Rh2Al3 (P-3m1) | OFR2 (remark: doubtful: it includes the strain energy of another functional's geometry) | enthalpy of formation -0.83 eV/atom
Hf3Zr3PtLi (R3) | r2SCAN | enthalpy of formation -0.10 eV/atom
BaTiPb2O6 (P4mm) | PBEsol | enthalpy of formation -2.09 eV/atom
Mn2NiAl3 (P4/mmm, no. 123) | SOGGA | enthalpy of formation -0.38 eV/atom
Ta3Pt4 (I4/mmm, no. 139) | PET-OMAD-S (machine-learned potential) | enthalpy of formation -0.68 eV/atom
SrEu3Mg4 (P4/mmm, no. 123) | PET-OMat-S (machine-learned potential) | enthalpy of formation -0.08 eV/atom
Hf3Co2Cu3 (P-62m, no. 189) | HSE06 (remark: doubtful: it includes the strain energy of another functional's geometry) | enthalpy of formation -0.09 eV/atom
V4Ni3Co (P4/mmm, no. 123) | r2SCAN (remark: doubtful: it includes the strain energy of another functional's geometry) | enthalpy of formation 0.00 eV/atom
K2PtI3Br (Amm2) | PET-OMat-S (machine-learned potential) | enthalpy of formation -1.08 eV/atom
Fe3Ir8 (C2/m) | HSE06 (remark: doubtful: it includes the strain energy of another functional's geometry) | enthalpy of formation -0.14 eV/atom
PbGe2SeTe2 (Immm, no. 71) | optB88-vdW (remark: doubtful: it includes the strain energy of another functional's geometry) | enthalpy of formation -0.24 eV/atom
LiTaTe2 (P63/mmc, no. 194) | WC | enthalpy of formation -0.54 eV/atom
LiScPdGe (P4222) | LDA (remark: doubtful: it includes the strain energy of another functional's geometry) | enthalpy of formation -0.52 eV/atom
NbRuIrCu (Pmmm) | PBEsol | enthalpy of formation -0.22 eV/atom
ZrSnPt3Se10 (P3m1, no. 156) | r2SCAN+D3(BJ) | enthalpy of formation -0.67 eV/atom
beta-SrSi2 (I41/amd) | r2SCAN+D3(BJ) | enthalpy of formation -0.45 eV/atom [observed: formation enthalpy = -120.9 kJ/mol (298 K, Knudsen effusion mass spectrometry and weight loss)]
H5NCl2 (Imm2, no. 44) | HSE06+D3(BJ) | enthalpy of formation -0.69 eV/atom
Nb5RuGe2 (P-4m2, no. 115) | r2SCAN+D3(BJ)-ATM | enthalpy of formation -0.43 eV/atom
Ni2Au (P-3m1, no. 164) | AM05 (remark: doubtful: it includes the strain energy of another functional's geometry) | enthalpy of formation 0.21 eV/atom
MgZrIrRh (P-42m) | MACE-MPA-0 (machine-learned potential) | enthalpy of formation -0.74 eV/atom
Fe3Al (I4/mmm, no. 139), ferromagnetic | r2SCAN (remark: doubtful: it includes the strain energy of another functional's geometry) | enthalpy of formation -0.11 eV/atom [observed: Fe3Al (Fm-3m): formation enthalpy = -78 kJ/mol (assessed experimental data)]
ZrRh6Ga (P4/mmm) | PET-OMat-S (machine-learned potential) | enthalpy of formation -0.48 eV/atom
In2Al4N3As3 (Cm, no. 8) | PET-OMAD-S (machine-learned potential) | enthalpy of formation -0.44 eV/atom
BaLuLiTe3 (P21/m, no. 11) | LDA (remark: doubtful: it includes the strain energy of another functional's geometry) | enthalpy of formation -1.42 eV/atom
KCuC2 (P4/mmm, no. 123) | RPA@r2SCAN | enthalpy of formation 0.18 eV/atom
Pb4SnS3Se2 (I4/mmm, no. 139) | PET-OMAD-S (machine-learned potential) | enthalpy of formation -0.51 eV/atom
ZrRh6Au2 (Immm, no. 71) | SOGGA | enthalpy of formation -0.19 eV/atom
Ti4NbCN4 (R3m, no. 160) | r2SCAN | enthalpy of formation -1.65 eV/atom
Co3AuIn5Sn3 (Cm, no. 8) | PBEsol | enthalpy of formation -0.07 eV/atom
ZrNb2WC4 (C2/m, no. 12) | SOGGA11 | enthalpy of formation -0.76 eV/atom
V5Ir4Pd (P4/mmm, no. 123) | r2SCAN | enthalpy of formation -0.50 eV/atom
W2VSe6 (C2/m, no. 12) | PET-OMat-S (machine-learned potential) (remark: doubtful: it includes the strain energy of another functional's geometry) | enthalpy of formation -0.49 eV/atom